Calculated properties

When INa (Fm3̄m, cubic) (-4.5% uniaxial strain along [111]) is calculated with PBE+D3 (remark: without LO-TO splitting), the ω_max(Γ) is 133 cm-1. Measurements on INa (Fm-3m) find a highest zone-centre phonon of 115 cm⁻¹ (film, far-infrared transmission). When AlGaO₃ (R3̄c, rhombohedral) is calculated with DFT-PBEsol (remark: without LO-TO splitting), the ω_max(Γ) is 711 cm-1. When GeSi₃ (P3m1, trigonal) (at 1 GPa) is calculated with SevenNet-l3i5 (machine-learned potential) (remark: without LO-TO splitting), the ω_max(Γ) is 427 cm-1. In experiments on Si0.75Ge0.25 (diamond-type random alloy, Fd-3m), the highest zone-centre phonon is 502 cm⁻¹ (film, 300 K, Raman scattering). We ran PET-OMat-S (machine-learned potential) on rock-salt TaC (Fm-3m) (remark: without LO-TO splitting) and found that its ω_max(Γ) is 518 cm-1. When CSiTaTi (R3m, rhombohedral) is calculated with SevenNet-l3i5 (machine-learned potential) (remark: without LO-TO splitting), the ω_max(Γ) is 577 cm-1. We ran DFT-PBEsol on O₂Ti (P4₂/mnm, tetragonal) (on the lattice of GeO2) (remark: without LO-TO splitting) and found that its ω_max(Γ) is 914 cm-1. Experimentally, unstrained O2Ti (rutile, P42/mnm) has a highest zone-centre phonon of 826 cm⁻¹ (B2g, highest Raman-active mode). We ran SevenNet-0 (machine-learned potential) on GdLaO3 (P3m1) (remark: without LO-TO splitting) and found that its ω_max(Γ) is 447 cm-1. When CdPdAl2 (Fm-3m) is calculated with PET-OMAD-S (machine-learned potential) (remark: without LO-TO splitting), the ω_max(Γ) is 214 cm-1. We ran DFT-PBE on hcp Zn (P63/mmc) (+1% uniaxial strain along [0001]) (remark: without LO-TO splitting) and found that its ω_max(Γ) is 126 cm-1. Experimentally, unstrained Zn (hcp, P63/mmc) has a highest zone-centre phonon of 4.57 THz, or 152 cm⁻¹ (80 K, Γ3+ mode). When BaGaGeH (P3m1) is calculated with DFT-PBE (remark: without LO-TO splitting), the ω_max(Γ) is 1105 cm-1. We ran MACE-MPA-0 (machine-learned potential) on F₈InLiPt₂ (I422, tetragonal) (remark: without LO-TO splitting) and found that its ω_max(Γ) is 459 cm-1. We ran rigid-ion Morse (force field) on tetragonal BaTiO3 (P4mm) (remark: doubtful; without LO-TO splitting) and found that its ω_max(Γ) is 644 cm-1. Experiment gives it a highest zone-centre phonon of 520 cm⁻¹ (tetragonal perovskite, powder, 300 K, Raman spectroscopy). We ran MACE-MPA-0 (machine-learned potential) on AsBrCu₂ (R3m, rhombohedral) (remark: doubtful: it relaxed to a cell whose proportions differ from the given one's by over 8%; without LO-TO splitting) and found that its ω_max(Γ) is 208 cm-1. We ran DFT-PBE on BrCl₃Li₄ (Cmmm, orthorhombic) (-3% uniaxial strain along [100], other dimensions held) (remark: without LO-TO splitting) and found that its ω_max(Γ) is 407 cm-1. We ran SevenNet-l3i5 (machine-learned potential) on F₂HfO₂Pb (R3m, rhombohedral) (remark: without LO-TO splitting) and found that its ω_max(Γ) is 614 cm-1. We ran PET-OMAD-S+D3(BJ) (machine-learned potential) on MoSi₆W₂ (C222, orthorhombic) (-0.5% biaxial strain in the (001) plane) (remark: without LO-TO splitting) and found that its ω_max(Γ) is 432 cm-1. We ran rigid-ion Morse (force field) on Ba₂O₉SrTi₃ (P3m1, trigonal) (remark: doubtful; without LO-TO splitting) and found that its ω_max(Γ) is 759 cm-1. We ran EAM (force field) on AlCu₂Pt (Cmmm, orthorhombic) (remark: doubtful: it relaxed to a cell whose proportions differ from the given one's by over 8%; without LO-TO splitting) and found that its ω_max(Γ) is 313 cm-1. We ran SevenNet-0+D3(BJ) (machine-learned potential) on KNa4AgSb2 (R-3m) (remark: without LO-TO splitting) and found that its ω_max(Γ) is 204 cm-1. We ran PBE+D3(BJ) on MoS₂Se₂W (P6̄m2, hexagonal) (remark: without LO-TO splitting) and found that its ω_max(Γ) is 455 cm-1. We ran EAM (force field) on L10 AuCu (P4/mmm, tetragonal) (+0.5% biaxial strain in the (001) plane) (remark: without LO-TO splitting) and found that its ω_max(Γ) is 214 cm-1. We ran DFT-r2SCAN on N₂Sr (I4/mmm, tetragonal) (remark: without LO-TO splitting) and found that its ω_max(Γ) is 1583 cm-1. When cubic S₂Ti (Fd3̄m, cubic) (at 2 GPa) is calculated with GFN1-xTB (tight binding) (remark: without LO-TO splitting), the ω_max(Γ) is 350 cm-1. We ran DFT-PBEsol on O₅RuW (Amm2, orthorhombic) (remark: without LO-TO splitting) and found that its ω_max(Γ) is 902 cm-1. We ran DFT-r2SCAN on HgS (P63mc) (+2.25% biaxial strain in the (0001) plane) (remark: without LO-TO splitting) and found that its ω_max(Γ) is 272 cm-1. In experiments on unstrained HgS (cinnabar, P3121), the highest zone-centre phonon is 347.6 cm⁻¹ (powder, Raman spectroscopy). We ran MACE-MPA-0 (machine-learned potential) on CCr₄N₃ (Pm3̄m, cubic) (remark: not the ground state; without LO-TO splitting) and found that its ω_max(Γ) is 351 cm-1. When LaPtCdCu (F-43m) is calculated with SevenNet-l3i5 (machine-learned potential) (remark: without LO-TO splitting), the ω_max(Γ) is 120 cm-1. We ran DFT-PBE on zinc-blende ZnS (F-43m) (+3.6% shear strain between [001] and [110]) (remark: without LO-TO splitting) and found that its ω_max(Γ) is 266 cm-1. When unstrained ZnS (F-43m) is measured, the highest zone-centre phonon is 277 cm⁻¹ (Raman scattering at room temperature). When AgIn₂Sr (P4/mmm, tetragonal) (+1.5% uniaxial strain along [100]) is calculated with DFT-PBEsol (remark: without LO-TO splitting), the ω_max(Γ) is 135 cm-1. We ran PET-OMAD-S+D3(BJ) (machine-learned potential) on As₂Te₃ (C2/m, monoclinic) (remark: without LO-TO splitting) and found that its ω_max(Γ) is 193 cm-1. In experiments on As2Te3 (C2/m), the highest zone-centre phonon is 200 cm⁻¹ (alpha, monoclinic, powder, 300 K, Raman spectroscopy). We ran revPBE+D3(BJ) on hexagonal Li3P (P63/mmc) (+3% biaxial strain in the (0001) plane) (remark: without LO-TO splitting) and found that its ω_max(Γ) is 563 cm-1. When LaSc₂ (Fd3̄m, cubic) is calculated with AM05 (remark: without LO-TO splitting), the ω_max(Γ) is 168 cm-1.